DFT results

Q: What does PET-MAD-S 1.6 (machine-learned potential) give for Ta2Nb2C2TeS [Pmm2] (+2% uniaxial strain along [010])?
A: The atomic volume is 15.0 Å³/atom.

Measurements on Fe (Im-3m) find a shear modulus of 82 GPa (α bcc), a Young's modulus of 200 GPa (bcc, average) and a C11 of 243.1 GPa (bcc).
Q: What does DFT (PBEsol) give for bcc iron?
A: The Fermi-level density of states is 0.941 states/eV per atom, the ⟨vF⟩ is 4.204 10⁵ m/s, the spin polarization near the Fermi level is 46.46 %, the Hill-averaged shear modulus GH is 102.2 GPa, the E_Hill is 264.8 GPa and the second-order elastic constant C11 is 316.6 GPa.

Q: What does DFT (PBEsol) give for hcp lithium?
A: The density of states within about 0.4 eV of the Fermi energy is 0.469 states/eV per atom and the ΔE vs. FCC is 0.52 meV/atom.

Q: What does DFT (PBEsol) give for Fe2PtNi [P4mm, No. 99] (+1% strain applied along the [001] axis)?
A: The total magnetic moment per atom is 1.59 Bohr magnetons per atom.

Q: What does DFT (r2SCAN) give for L12 MnZn3 [Pm-3m, No. 221] (NM calculation) (remark: doubtful)?
A: The density of states within about 0.4 eV of the Fermi energy is 0.828 states/eV per atom.

Task: estimate the DFT (PBEsol) result for FeCoO2 [P2/m, No. 10] (-2.25% biaxial strain parallel to (100), zero out-of-plane strain).
Answer: highest spin moment of any atom 3.381 μ_B and avg. in-plane stress (+ = tension) -11.52 GPa

Task: estimate the PET-OMat-S (machine-learned potential) result for RuFe3C4 [R3].
Answer: bulk modulus K 200 GPa

Task: estimate the TPSS result for HfMoTi2O8 [C222, No. 21] (remark: doubtful: it includes the strain energy of another functional's geometry).
Answer: formation energy per atom -2.79 eV atom⁻¹

Q: What does PW91 give for Cu3In5Al [P3m1, No. 156] (fixed Pt3In5Al cell)?
A: The density of states within about 0.2 eV of the Fermi energy is 0.345 states/eV per atom.

Task: estimate the DFT (PBE) result for Pb6W2O10Br3Cl [Amm2, No. 38] (uniaxial ε_[001] = +2%, ε⊥ = 0).
Answer: ⟨dNN⟩ 2.281 angstrom, shortest W nearest-neighbour distance 1.733 angstrom and distance from W to its farthest first-shell neighbor 1.941 angstrom

Q: What does Tersoff (force field) give for Ge3Si [R3m, No. 160] (-3% biaxial strain parallel to (10-10), zero out-of-plane strain)?
A: The strain energy is 26.56 meV/atom and the avg. in-plane stress (+ = tension) is -6.926 GPa.

Task: estimate the PBE+D3(BJ) result for Ba3Sn2 [P43212, No. 96].
Answer: mh* (harmonic average over directions) 0.834 m₀

Task: estimate the PBE+U result for NaAg2VF6 [P21/c, No. 14].
Answer: atomic volume 14.2 Å³/atom

As measured, TiGe2 (TiSi2 type, Fddd) has a density of 6.69 g/cm³ (X-ray).
Q: What does DFT (PBE) give for TiGe2 (titanium digermanide) [P6/mmm, No. 191]?
A: The density is 6.362 g/cm³, the ⟨dNN⟩ is 2.671 angstrom, the length of lattice vector a is 4.668 angstrom, the length of lattice vector c is 2.671 angstrom and the minimum nearest-neighbour distance for Ti is 2.671 angstrom.

Q: What does DFT-LDA give for SnSi5 [P3m1, No. 156]?
A: The second-order elastic constant C44 is 48.61 GPa, the Poisson's ratio from the Hill-averaged bulk and shear moduli is 0.243, the Vickers hardness (empirical model) is 7.788 GPa, the longitudinal wave velocity of the polycrystalline aggregate is 6.757 km/s, the speed of sound (shear waves, polycrystal) is 3.935 km/s and the Debye temperature from elastic constants is 467.2 K.

Experimentally, PrOCl (P4/nmm) has a volume of 18.63 Å³/atom (diffraction).
Q: What does DFT (PBE) give for PbFCl-type praseodymium oxychloride?
A: The atomic volume is 18.9 Å³/atom.